{"formula": "V2Mo11Co13", "sg": "R-3m", "xc": "DFT (PBE)", "largest atomic spin magnetic moment [μ_B]": 1.080}
{"formula": "Ga3AlP2As2", "sg": "Pm", "case": "-0.8% biaxial strain in the (001) plane", "xc": "DFT (PBE)", "maximum distance from P to its first-shell neighbors [angstrom]": 2.394, "relative change in the (001) interplanar spacing [%]": 0.434}
{"formula": "Cr3Mn3As2", "sg": "C2", "xc": "DFT (PBE)", "a [angstrom]": 13.10, "lattice parameter b [angstrom]": 4.723, "c-axis length [angstrom]": 9.267, "conventional-cell β [deg]": 134.8}
{"formula": "CoNiGe2", "sg": "Pmc2_1", "case": "biaxially strained by +1.5% in the (100) plane", "xc": "DFT (PBE)", "maximum distance from Co to its first-shell neighbors [angstrom]": 2.889, "relative change in the (100) interplanar spacing [%]": -2.433}
{"formula": "hexagonal Na3Sb", "xc": "HSE06@PBE", "calculated minimum direct band gap [eV]": 1.020, "expt.": "band gap 1.1 eV (hexagonal, n-type photocathode)"}
{"formula": "AgAlTe2O8", "sg": "P2/c", "case": "on the lattice of AgAlW2O8", "xc": "DFT (r2SCAN)", "⟨dNN⟩ [angstrom]": 1.904, "avg. NN distance at the Te site (6 neighbors) [angstrom]": 1.971}
{"formula": "rock-salt NbC", "xc": "DFT (PBE)", "elastic constant C44 [GPa]": 165.7, "Poisson's ratio (Voigt–Reuss–Hill average)": 0.226, "longitudinal acoustic velocity (polycrystalline average) [km/s]": 8.595, "transverse sound velocity vt of the polycrystalline aggregate [km/s]": 5.112, "Debye temperature derived from elastic moduli [K]": 751.8, "expt.": "C44 150 GPa (rock salt, single crystal), Poisson's ratio 0.22 (cubic, 293 K), Debye temperature 740 K (NaCl type, from elastic constants)"}
{"formula": "Mo3WTe8", "sg": "Imm2", "xc": "DFT (PBE)", "remark": "doubtful", "hole conductivity effective mass (directional harmonic mean) [m0]": 1.245}
{"formula": "MnCu3", "sg": "Pm-3m", "xc": "MACE-MPA-0 (machine-learned potential)", "remark": "not the ground state", "volume [Å^3/atom]": 12.7}
{"formula": "SrCaHfRuO6", "sg": "I-4", "xc": "DFT (PBEsol)", "a [angstrom]": 5.545, "c-axis length [angstrom]": 8.019, "crystallographic density Dx [g/cm^3]": 6.778, "⟨dNN⟩ [angstrom]": 2.088}
{"formula": "MnAl2Te4", "sg": "I-42m", "xc": "HSEsol", "largest atomic spin magnetic moment [μ_B]": 4.431}
{"formula": "LuScSi2O7", "sg": "C2", "case": "under 2 GPa pressure", "xc": "DFT (r2SCAN)", "volume [Å^3/atom]": 11.9}
{"formula": "Ga3PAs2", "sg": "Cm", "case": "+2% [010] uniaxial strain, lateral dimensions fixed", "xc": "DFT (PBE)", "lowest optical-branch frequency at the BZ center (negative for an imaginary mode) [1/cm]": 65.53}
{"formula": "WFe", "sg": "Cmmm", "case": "biaxially strained by -2.4% in the (001) plane", "xc": "DFT (PBEsol)", "density of electronic states g(E) within roughly 0.4 eV on either side of the Fermi level [states/eV per atom]": 0.797, "largest atomic spin magnetic moment [μ_B]": 1.900, "ΔE vs. the undeformed cell [meV atom⁻¹]": 27.30, "mean biaxial stress (tension positive) [GPa]": -14.29}
{"formula": "wurtzite InSb", "case": "biaxially strained by +2% in the (0001) plane", "xc": "DFT (r2SCAN)", "a [angstrom]": 4.717, "c-axis length [angstrom]": 7.542, "crystallographic density Dx [g/cm^3]": 5.406, "⟨dNN⟩ [angstrom]": 2.856, "minimum first-shell distance around Sb [angstrom]": 2.856, "maximum distance from Sb to its first-shell neighbors [angstrom]": 2.873, "expt.": "InSb (P63mc): a = 4.571, c = 7.522 Å (nanostructure, X-ray diffraction); unstrained InSb (zincblende, F-43m): density 5780 kg/m³, or 5.78 g/cm³ (298 K)"}
{"formula": "spinel Co2SiO4", "case": "biaxially strained by -1.5% in the (001) plane", "xc": "DFT (LDA)", "remark": "doubtful: the average over energy may be far from the value at the Fermi level itself, and can even change the other way", "density of electronic states g(E) within roughly 0.4 eV on either side of the Fermi level [states/eV per atom]": 0.565}
{"formula": "CsKCl2", "sg": "Cmcm", "case": "on the lattice of CsAgCl2", "xc": "DFT (PBEsol)", "static dielectric constant": 5.6}
{"formula": "alpha-Si3N4", "case": "biaxially strained by -0.5% in the (11-20) plane", "xc": "DFT (PBEsol)", "volume [Å^3/atom]": 10.5, "expt.": "unstrained Si3N4 (P31c): volume 10.49 Å³/atom (diffraction)"}
{"formula": "YTaO4", "sg": "P2_1/c", "case": "in the LaTaO4 lattice", "xc": "r2SCAN+rVV10", "calculated minimum direct band gap [eV]": 4.167, "expt.": "unstrained YTaO4 (C2/c): optical gap 5.0 eV (single crystal, absorption edge from Tauc plots of polarized transmittance)"}
{"formula": "CuGaSeTe", "sg": "I2_12_12_1", "case": "biaxially strained by +2% in the (001) plane", "xc": "PET-MAD-S 1.6 (machine-learned potential)", "lowest optical-branch frequency at the BZ center (negative for an imaginary mode) [1/cm]": 57.14}
{"formula": "Zn2SeTe", "sg": "P2", "xc": "DFT (r2SCAN)", "hole conductivity effective mass (directional harmonic mean) [m0]": 0.228}
{"formula": "Cr3MnSi4", "sg": "R3", "case": "biaxially strained by +0.8% in the (0001) plane", "xc": "MACE-MPA-0 (machine-learned potential)", "ΔE vs. the undeformed cell [meV atom⁻¹]": 1.834, "mean biaxial stress (tension positive) [GPa]": 2.922}
{"formula": "ordered Cd0.5Zn0.5S", "sg": "P3m1", "case": "biaxially strained by +2% in the (0001) plane", "xc": "DFT (LDA)", "effective mass of electrons [m0]": 0.12}
{"formula": "InSe", "case": "sheet", "xc": "DFT (PBE)", "a [angstrom]": 4.084, "⟨dNN⟩ [angstrom]": 2.682, "thickness t measured between outermost atomic centres [angstrom]": 5.380}
{"formula": "Gd2AuSn4", "sg": "P-4m2", "case": "-2.4% uniaxial deformation along [100]", "xc": "DFT (PBEsol)", "calculated bandgap energy [eV]": 0.00}
{"formula": "Cs2AgTaS4", "sg": "Fddd", "xc": "HSE06@PBE", "calculated minimum direct band gap [eV]": 3.792}
{"formula": "NbMoN2", "sg": "P-6", "case": "-1% uniaxial deformation along [11-20]", "xc": "PET-OMat-S (machine-learned potential)", "volume [Å^3/atom]": 11.2}
{"formula": "GaAl2As3", "sg": "I-4m2", "xc": "DFT (PBE)", "remark": "doubtful", "average high-frequency dielectric constant": 11.08}
{"formula": "Hf2SnSiO8", "sg": "I-4m2", "xc": "AM05", "remark": "doubtful", "hole conductivity effective mass (directional harmonic mean) [m0]": 3.569}
{"formula": "CdZn2O3", "sg": "P6_3mc", "case": "+2.4% [0001] uniaxial strain, lateral dimensions fixed", "xc": "PET-OMAD-S (machine-learned potential)", "lowest optical-branch frequency at the BZ center (negative for an imaginary mode) [1/cm]": 30.83}
{"formula": "delafossite CuScO2", "sg": "R-3m", "xc": "DFT (r2SCAN)", "remark": "without LO-TO splitting", "highest optical phonon frequency at Γ [1/cm]": 700}
{"formula": "Rb6GaAlO6", "sg": "Cm", "case": "biaxially strained by -2.4% in the (001) plane", "xc": "MACE-MPA-0 (machine-learned potential)", "ΔE vs. the undeformed cell [meV atom⁻¹]": 3.159, "mean biaxial stress (tension positive) [GPa]": -0.999}